DFT results

Experiment gives unstrained MoS2 (P63/mmc) a thermal conductivity of 50 W/(m K) (multilayer, approximate) and a thermal conductivity of 50 W/(m K) (in the basal plane, bulk). r2SCAN+D3(BJ) predicts that 3R-MoS2 (uniaxial [0001] strain of +3%) has a min. optical phonon freq. at Γ (imag. as negative) of 287.3 cm-1, an isotropic average of the lattice thermal conductivity tensor at 300 K of 68.96 W m-1 K-1, an in-plane (⊥ c) lattice thermal conductivity at 300 K of 102.5 W m-1 K-1 and a directionally averaged lattice thermal conductivity at 300 K without isotope scattering of 81.11 W m-1 K-1.
DFT-PBEsol gives AgZrPd2 in P4/mmm a formation energy from the elements of -0.5 eV/atom.
DFT-PBEsol predicts that Y3AsS2 in P-3m1 has a B0 of 95 GPa.
When GaN (F-43m) is measured, the highest zone-centre phonon is 552 cm⁻¹. DFT-r2SCAN gives GaN in P4_2/mnm (remark: without LO-TO splitting) a highest Γ-point phonon frequency of 752 cm-1.
MS-PBEl predicts that Pd4Al3Ga in Im-3m has a V/N of 14 Å³/atom.
PET-OMAD-S (machine-learned potential) predicts that Ca2Mg3CdSb4 in Cm has a formation energy from the elements of -0.7 eV/atom.
DFT-PBEsol gives Ca2ScNbO6 in Fm-3m (remark: without LO-TO splitting) a highest Γ-point phonon frequency of 891 cm-1.
r2SCAN+D3(BJ) predicts that SrOF in C2/m has a calculated electronic band gap of 4.0 eV.
PET-OMat-S (machine-learned potential) predicts that Ta2Nb2VN5 in P-6m2 (remark: without LO-TO splitting) has a highest Γ-point phonon frequency of 658 cm-1.
DFT-PBEsol gives cubic antiperovskite Sr3GeO in Pm-3m (remark: without LO-TO splitting) a highest Γ-point phonon frequency of 277 cm-1.
MACE-MPA-0 (machine-learned potential) predicts that HfVW in P4/nmm has a second-order elastic constant C44 of 29.61 GPa, a νH of 0.384, a longitudinal sound velocity vl (polycrystalline) of 4.016 km/s, an isotropic aggregate VS of 1.741 km/s and a Debye temperature from elastic constants of 227.0 K.
PBEsol+DMFT predicts that ordered Sc2Zr0.5Ti0.5In3 in I4/mmm has a calculated electronic band gap of 0.0 eV.